Calculated properties

crystal & symmetry & system & method & remark & result & observed \\
\hline
copper cadmium iron fluoride CuCdFeF6 & P-31c & - & PBE+U & - & maximum spin magnetic moment on a single atom 4.300 μB & - \\
Sr2FeO3Cl & P4/nmm & ε_[110] = +3%, uniaxial & DFT (PBEsol) & - & maximum spin magnetic moment on a single atom 3.514 μB; E_strained − E_unstrained 6.316 meV atom⁻¹; stress along the uniaxial loading direction (positive for tension) 4.619 GPa & unstrained Sr2FeO3Cl (P4/nmm): ordered moment = 3.929 μB (for Fe, 4 K, neutron powder diffraction) \\
CuZnFe4O8 & R3m & - & DFT (r2SCAN) & - & maximum spin magnetic moment on a single atom 4.070 μB & - \\
lanthanum iron scandium oxide La2FeScO6 & P4/mmm & - & DFT (PBE) & doubtful & maximum spin magnetic moment on a single atom 2.104 μB & - \\
europium zinc fluoride EuZnF4 & Cmcm & - & PBE+U & - & maximum spin magnetic moment on a single atom 6.740 μB & - \\
tolbachite (CuCl2) & C2/m & - & rev-vdW-DF2 & - & maximum spin magnetic moment on a single atom 0.450 μB & ordered moment = 0.5 μB (monoclinic layered, for Cu, 2 K, neutron powder diffraction) \\
manganese iron gallium oxide MnFe2Ga3O9 & Cmcm & - & DFT (r2SCAN) & - & maximum spin magnetic moment on a single atom 3.950 μB & - \\
strontium cadmium iridium oxide Sr3CdIrO6 & R-3c & - & DFT (r2SCAN) & - & maximum spin magnetic moment on a single atom 0.428 μB & - \\
A-Gd2O3 & - & - & DFT (PBEsol) & - & maximum spin magnetic moment on a single atom 6.759 μB; energy relative to the Ia-3 phase 25.64 meV atom⁻¹ & - \\
lithium nickel copper fluoride LiNi2Cu3F12 & Cmmm & - & DFT (r2SCAN) & - & maximum spin magnetic moment on a single atom 1.720 μB & - \\
FeInO2Cl2 & - & sheet & revPBE & - & maximum spin magnetic moment on a single atom 3.779 μB & - \\
thallium nickel iron fluoride Tl2NiFeF7 & Imma & - & PBE+U & - & maximum spin magnetic moment on a single atom 4.410 μB & - \\